DFT-r2SCAN gives monoclinic Co3Sc2LuC6 in C2 an average volume per atom of 10.7 Å³/atom.
DFT-PBEsol predicts that tetragonal Hg2Cd2MgSe5 in I-4m2 has an average volume per atom of 28.0 Å³/atom.
DFT-PBEsol gives orthorhombic AlFe in Imma ((001) plane strained biaxially by +3%) an average volume per atom of 12.7 Å³/atom. As measured, unstrained AlFe (Pm-3m) has a volume of 12.32 Å³/atom (diffraction).
SCAN predicts that orthorhombic HfSnSi2O8 in Cmmm has an average volume per atom of 9.9 Å³/atom.
DFT (LDA) gives rhombohedral Al4PAs2Sb in R3m (external pressure of 1.5 GPa) an average volume per atom of 23.0 Å³/atom.
DFT-PBEsol gives monoclinic PbSi3C3Sn in Pm ((001) plane strained biaxially by +2%) an average volume per atom of 16.1 Å³/atom.
r2SCAN+D3(BJ) gives triclinic Al4TeSeS2Br4 in P1 an average volume per atom of 28.7 Å³/atom.
BEEF-vdW predicts that rhombohedral As4Se3 in R-3m (under uniaxial strain of -0.75% in the [1-100] direction) has an average volume per atom of 24.7 Å³/atom.
DFT-PBEsol gives hexagonal Ru3Nb in P63/mmc an average volume per atom of 14.3 Å³/atom.
rVV10 gives monoclinic Mo3SSe4Te in Cm ((100) plane strained biaxially by -2.4%) an average volume per atom of 21.3 Å³/atom.
DFT-PBEsol gives tetragonal Ir2SmGe2 in I4/mmm an average volume per atom of 17.8 Å³/atom.
OFR2 predicts that hexagonal MgB2 has an average volume per atom of 9.5 Å³/atom. Experiment gives it a volume of 9.68 Å³/atom (diffraction).
DFT-r2SCAN predicts that RbLiCd3O4 in Cm has an average volume per atom of 15.5 Å³/atom.
r2SCAN+SOC predicts that Sc4IrAg3 in P4/mmm has an average volume per atom of 19.0 Å³/atom.
DFT-r2SCAN predicts that monoclinic AuInI2 in C2/m (under uniaxial strain of +1% in the [100] direction) has an average volume per atom of 40.3 Å³/atom.
DFT-r2SCAN gives monoclinic TiZrGe2Si2 in C2/m an average volume per atom of 16.3 Å³/atom.